With PBE, we obtain for cubic tin dioxide [Pa-3, No. 205] (at 8 GPa) a cell volume per atom of 11 Å3/atom. When SnO2 (P42/mnm) at ambient pressure is measured, the volume is 11.92 Å³/atom (diffraction). Calculations on Si8C3Ge5 [Cm] (+1.2% biaxial strain in the (001) plane) with GFN1-xTB (tight binding) yield a cell volume per atom of 19 Å3/atom. Calculations on Si2GeO6 [C222] (-1.2% biaxial strain in the (100) plane) with rigid-ion Morse (force field) yield a cell volume per atom of 15 Å3/atom. With PBEsol, we obtain for monoclinic Bi2TaSbO8 [Cm, No. 8] a cell volume per atom of 14 Å3/atom. With PBEsol, we obtain for rhombohedral In3Al2NAs4 [R3m, No. 160] a cell volume per atom of 23 Å3/atom. Calculations on nitratine (sodium nitrate) [R-3c, No. 167] (+0.5% strain applied along the [11-20] axis) with PBE yield a cell volume per atom of 13 Å3/atom. Experimentally, unstrained NaNO3 (R-3c) has a volume of 12.28 Å³/atom (diffraction). Calculations on rhombohedral ordered Sc0.5Al0.5N [R-3m, No. 166] with PBEsol yield a cell volume per atom of 10 Å3/atom. With PBE, we obtain for monoclinic Y6ScGaN8 [C2/m, No. 12] a cell volume per atom of 14 Å3/atom.